DFT results

Task: estimate the PBEsol result for Cu8SnGe (P422, no. 89) (+1% uniaxial deformation along [110]).
Answer: N(E) within ~0.2 eV of EF 0.269 states/eV per atom, strain energy per atom 0.409 meV atom⁻¹ and applied uniaxial stress (σ > 0 for tension) 1.109 GPa

Q: What does LDA give for In5GaN3As3 (Cm, no. 8)?
A: The atomic volume is 20 Å^3/atom.

Q: What does BEEF-vdW give for Sr2SBr2 (R-3m, no. 166) (remark: without LO-TO splitting)?
A: The highest optical phonon frequency at Γ is 220 cm-1.

Task: estimate the PBEsol result for La3Tl (Pm-3m, no. 221).
Answer: mass density 8.404 g/cm³, mean NN distance 3.514 Å, lattice parameter along the a axis 4.969 Å and La-site bond length averaged over the 12 nearest neighbours 3.514 Å
Experimentally, it has a = 5.06 Å (diffraction).

Q: What does HSE06+D3(BJ) give for C5H4N2O3S2 (P-1) (-2.4% biaxial strain in the (001) plane) (remark: doubtful)?
A: The directionally averaged hole effective mass (harmonic mean) is 1.709 m0.

Task: estimate the r2SCAN+rVV10 result for NbSn3S2Se6 (P2/m, no. 10) (-0.5% uniaxial deformation along [001]).
Answer: lattice parameter along the a axis 6.119 Å, lattice parameter b 3.701 Å, c 13.21 Å, mass density 5.479 g/cm³, mean NN distance 2.607 Å and shortest S–neighbor distance in the first coordination shell 2.574 Å

Task: estimate the HSE06 result for Sn2TiSSe5 (P3m1, no. 156).
Answer: theoretical Eg (direct) 1.159 eV

Q: What does PBEsol give for Ir3Ge7-type Mo3Sb7 (-2% uniaxial deformation along [001])?
A: The theoretical bandgap is 0.0 eV.

Q: What does r2SCAN give for CrPd6Au2 (C2/m, no. 12)?
A: The N(E) within ~0.2 eV of EF is 1.113 states/eV per atom, the degree of spin polarisation around EF is 41.79 % and the maximum local spin moment is 3.554 μB.

Task: estimate the LDA result for CuPt-ordered Ga2PAs (remark: without LO-TO splitting).
Answer: highest optical phonon frequency at Γ 361 cm-1

Q: What does r2SCAN give for Cd5Mg3S7Te (Cm, no. 8)?
A: The enthalpy of formation is -1.1 eV per atom.

Task: estimate the SCAN result for Na2Li2HfS2O2 (C2/m, no. 12).
Answer: theoretical Eg (direct) 2.257 eV